Calculated properties

## triclinic Mg₃CdZn₂Te₆ (#1)
DD-RSH-CAM results
calculated largest eigenvalue gap in the neighborhood of the Fermi level: 2.711 eV
calculated E_gap (HOMO-LUMO): 2.711 eV

## Nb₄W₃, (0001) slab, t_film ≈ 13 Å, surface ∥ parent {111}_cubic, outermost W → V
vdW-DF-cx results
net spin moment: 0.14 μ_B/atom

## tetragonal LaBiO₄ (#88)
DFT (PBEsol) results
formation energy per atom: -2.06 eV/atom

## chalcopyrite ZnSiP2 (I-42d)
hybrid DFT (HSE06) results
calculated bandgap energy: 2.00 eV
experimental value: band gap = 2.07 eV (experimental pseudodirect gap quoted from Landolt-Börnstein)